DFT results

We ran PET-MAD-S 1.6+D3(BJ) (machine-learned potential) on HfSi2GeO8 in Immm (remark: without LO-TO splitting) and found that its highest zone-center phonon frequency is 943 cm⁻¹.

When Sc3InO in No. 221 is calculated with PBEsol, the Poisson's ratio (Hill average) is 0.233, the longitudinal speed of sound in a polycrystal is 6.229 km/s, the transverse speed of sound in a polycrystal is 3.677 km/s and the elastic Debye temperature is 472.1 K.

When 1T-TaS2 ((0001) in-plane biaxial strain of -1.2%) is calculated with r2SCAN+D3(BJ), the density of states within about 0.2 eV of the Fermi level is 0.463 states/eV per atom, the mean Fermi velocity is 5.615 10⁵ m/s, the energy relative to the unstrained cell is 3.637 meV/atom and the mean in-plane stress, positive in tension is -2.632 GPa.

When Ba2Sb in No. 139 is calculated with HSE06 (remark: doubtful), the density of states within about 0.4 eV of the Fermi level is 0.420 states/eV per atom.

We ran r²SCAN on ScInO3 in No. 33 and found that its mean electronic relative permittivity is 4.553 and its long-wavelength refractive index (mean over directions) is 2.134.

We ran PBEsol on NbPt2 in No. 139 (remark: without LO-TO splitting) and found that its highest zone-center phonon frequency is 177 cm⁻¹.

We ran PBEsol on BaCu2S2 in No. 141 ((001) in-plane biaxial strain of -2%) and found that its computed band gap is 1.34 eV. As measured, unstrained BaCu2S2 (phase not stated) has a band gap of 2.3 eV.

We ran r²SCAN on weberite-type La3TaO7 in Cmcm (-1% uniaxial strain along [100]) and found that its computed smallest direct gap is 4.114 eV. When unstrained La3TaO7 (orthorhombic weberite, Cmcm) is measured, the band gap is 4.6 eV.

We ran PBEsol on Y4NO3 in No. 221 and found that its bulk modulus is 169 GPa.

When Ti3Te2Se in No. 155 is calculated with r²SCAN, the lowest optical phonon at the zone centre (negative if imaginary) is 126.5 cm⁻¹.

We ran PBEsol on La2O3 in No. 148 (remark: without LO-TO splitting) and found that its highest zone-center phonon frequency is 537 cm⁻¹. Experiment gives La2O3 (P-3m1) a highest zone-centre phonon of 408 cm⁻¹ (single crystal, Raman spectroscopy).

We ran MACE-MPA-0 (machine-learned potential) on Sc2IrAg in No. 123 and found that its bulk modulus is 105 GPa.